r2SCAN+rVV10 run on rhombohedral Cd₅SeS₄ (space group R3m, #160) finished: D_calc = 4.98 g cm⁻³, E_compound − E_competing phases = 7 meV per atom, atomization energy per atom = 2.93 eV/atom
r²SCAN run on orthorhombic Al₂Si₆C₇O (space group Pmc2₁, #26) finished: average volume per atom = 10.5 Å³ per atom
r²SCAN run on (001) orthorhombic RhAs surface (space group Pnma, #62) finished: electron work function = 4.78 eV
r2SCAN+rVV10 run on orthorhombic NbBiNaCs₄O₃ (space group Cmc2₁, #36) finished: maximum local moment m_max = 0.02 μB, magnetization = 0.00 T, magnitude of the spin polarisation P at the Fermi energy = 0.00 %
r2SCAN+rVV10 run on monoclinic WBeO₄N₄ (space group Cm, #8) finished: average volume per atom = 12.3 Å³ per atom
HSE06 run on rhombohedral PbS (space group R3̄m, #166) finished: calculated band gap = 0.50 eV [measured: PbS (NaCl type, Fm-3m): band gap = 0.42 eV]
r²SCAN run on chalcopyrite SnBeP₂ finished: magnetic moment = 0.00 μ_B/atom
PBEsol+U+V (U and V by linear response) run on trigonal FeNi₇Ge₈Te₈O₄₈ (space group P3̄, #147), element: Fe finished: PBEsol+U+V max. site moment = 3.53 μB
HSE06 run on triclinic N₂O₇S₃F₆ (space group P1, #1) finished: calculated E_g^dir = 7.15 eV
r2SCAN+rVV10 run on cubic Cu₃TaPo₄ (space group P4̄3m, #215) finished: average volume per atom = 27.4 Å³ per atom
an estimate of Ce³⁺'s light (PBEsol ΔSCF and a learned potential's force constants) run on orthorhombic YLaO₃, site: Y finished: estimated ΔE_Stokes(Ce³⁺) = 0.24 eV, estimated bandwidth of each component of the Ce³⁺ emission doublet at 300 K = 209 meV
an estimate of Ce³⁺'s light (PBEsol ΔSCF and a learned potential's force constants, scaled to measurement) run on monoclinic Al₂CaO₄ (space group P2₁/m, #11) finished: predicted energy of the 5d–4f luminescence of Ce³⁺ = 3.24 eV
GGA-PBEsol run on cubic ZnIr₂Ge (space group Fm3̄m, #225) finished: magnetic moment = 0.00 μ_B/atom
GGA-PBEsol run on hexagonal Ag₃Sr₄As₄ (space group P6₃/mmc, #194) finished: shear modulus μ = 29 GPa, Young's modulus E = 73 GPa
r2SCAN+U+rVV10 run on (001) triclinic Cr₅Li₄F₃₀ surface (space group P1̄, #2) finished: surface energy per unit area = 0.16 J m-2
r2SCAN+rVV10 run on orthorhombic Al₃AsS₃ (space group C222₁, #20) finished: formation energy from the elements = -1.03 eV/atom
r²SCAN run on hexagonal SnAgEr (space group P6₃mc, #186) finished: D_calc = 9.40 g cm⁻³, E_compound − E_competing phases = -89 meV per atom, DOS at E_F = 0.12 per eV per atom
r²SCAN run on ZrGa4 (space group Cmmm) finished: average volume per atom = 17.2 Å³ per atom
r2SCAN+rVV10 run on (CO2)(TeF6) (space group P2/m), (12-1) surface finished: surface energy per unit area = 0.12 J m-2
r²SCAN run on Sr5LaAlHf3Ge2O18 (space group Cm) finished: optical permittivity ε_opt = 4.07, lowest Γ-point optical vibrational wavenumber = 43 cm^-1, highest zone-centre vibrational frequency including the LO shift = 825 cm^-1
r²SCAN run on monoclinic WSnYLiO₆ (space group P2₁, #4) finished: formation energy from the elements = -2.52 eV/atom
HSE06 run on cubic TaAg₃S₄ (space group P4̄3m, #215) finished: calculated E_g^dir = 3.38 eV, D_calc = 4.51 g cm⁻³
r²SCAN run on monoclinic Ga₃InGe₂S₂ (space group Pc, #7) finished: formation energy from the elements = -0.36 eV/atom
r²SCAN run on monoclinic MoZrSr₂O₆ (space group P2₁/c, #14) finished: magnetic moment = 0.00 μ_B/atom